Calculated properties

[DFT-PBE] In3NAs2 in I-4m2 (remark: without LO-TO splitting): highest-frequency Γ mode without LO–TO splitting = 367 cm⁻¹
[DFT-r2SCAN] antiperovskite Cr3GaN, ε_biax = -2.4% in the (001) plane (remark: without LO-TO splitting): highest-frequency Γ mode without LO–TO splitting = 802 cm⁻¹
[DFT-PBE] Al1 O3 Y1 in No. 8 (remark: without LO-TO splitting): highest-frequency Γ mode without LO–TO splitting = 752 cm⁻¹
[DFT-r2SCAN] Al2 Pt1 in No. 139, -3% biaxial strain parallel to (001), zero out-of-plane strain (remark: without LO-TO splitting): highest-frequency Γ mode without LO–TO splitting = 459 cm⁻¹
[DFT-PBEsol] tetragonal LiBO2, [001] axis strained uniaxially by -0.5% (remark: without LO-TO splitting): highest-frequency Γ mode without LO–TO splitting = 958 cm⁻¹
[PET-OMat-S (machine-learned potential)] Al3 Ga2 N6 Y1 in No. 156, ε_biax = -3.6% in the (0001) plane (remark: without LO-TO splitting): highest-frequency Γ mode without LO–TO splitting = 763 cm⁻¹
[PET-MAD-S 1.6 (machine-learned potential)] KScHg2F8 in Cm (remark: without LO-TO splitting): highest-frequency Γ mode without LO–TO splitting = 587 cm⁻¹
[DFT-PBE] ZrSi in Cmmm (remark: without LO-TO splitting): highest-frequency Γ mode without LO–TO splitting = 320 cm⁻¹
[Tersoff (force field)] Ge3 Si5 in No. 38, [010] axis strained uniaxially by -1.6% (remark: without LO-TO splitting): highest-frequency Γ mode without LO–TO splitting = 509 cm⁻¹
[DFT-PBE] La2 S1 Se2 in No. 187, ε_biax = +1.2% in the (10-10) plane (remark: without LO-TO splitting): highest-frequency Γ mode without LO–TO splitting = 306 cm⁻¹
[WC] C2 Si1 Zr1 in No. 160 (remark: without LO-TO splitting): highest-frequency Γ mode without LO–TO splitting = 759 cm⁻¹
[SevenNet-l3i5 (machine-learned potential)] Ir1 Pd3 Si4 in No. 6 (remark: without LO-TO splitting): highest-frequency Γ mode without LO–TO splitting = 369 cm⁻¹
[DFT-PBEsol] InGaPAs in P3m1, +1.5% uniaxial strain along [0001] (remark: without LO-TO splitting): highest-frequency Γ mode without LO–TO splitting = 329 cm⁻¹
[MACE-MPA-0+D3(BJ) (machine-learned potential)] O8 Sn7 Zn1 in No. 107 (remark: without LO-TO splitting): highest-frequency Γ mode without LO–TO splitting = 457 cm⁻¹
[DFT-PBE] cubic SrF2 (remark: without LO-TO splitting): highest-frequency Γ mode without LO–TO splitting = 271 cm⁻¹; vs lab value: highest zone-centre phonon 383 cm⁻¹ (fluorite, 300 K)
[DFT (LDA)] Cr2 S3 in No. 148 (remark: without LO-TO splitting): highest-frequency Γ mode without LO–TO splitting = 383 cm⁻¹; vs lab value: highest zone-centre phonon 363.5 cm⁻¹ (powder, Raman)